{"formula": "alpha-WB", "sg": "I41/amd", "xc": "MS2", "volume [Å³ per atom]": 10, "observed": "volume 10.27 Å³/atom (diffraction)"}
{"formula": "marcasite-type RuAs2", "sg": "Pnnm", "xc": "optB86b-vdW", "volume [Å³ per atom]": 17, "observed": "volume 16.61 Å³/atom (diffraction)"}
{"formula": "C14 TaFe2", "xc": "r2SCAN0", "volume [Å³ per atom]": 14}
{"formula": "C15 LaRu2", "sg": "Fd-3m", "xc": "BEEF-vdW", "volume [Å³ per atom]": 19, "observed": "volume 19.49 Å³/atom (diffraction)"}
{"formula": "rock salt SrO", "sg": "Fm-3m", "xc": "optB88-vdW", "volume [Å³ per atom]": 17, "observed": "volume 14.99 Å³/atom (diffraction)"}
{"formula": "Ba-Sn compound BaSn5", "sg": "P6/mmm", "xc": "PBE0", "volume [Å³ per atom]": 30}
{"formula": "NaCl-type YbS", "xc": "r2SCAN+D4", "volume [Å³ per atom]": 21, "observed": "volume 22.87 Å³/atom (diffraction)"}
{"formula": "iron silicide (Fe3Si)", "sg": "Fm-3m", "xc": "DFT-PBEsol", "volume [Å³ per atom]": 11, "observed": "volume 11.34 Å³/atom (diffraction)"}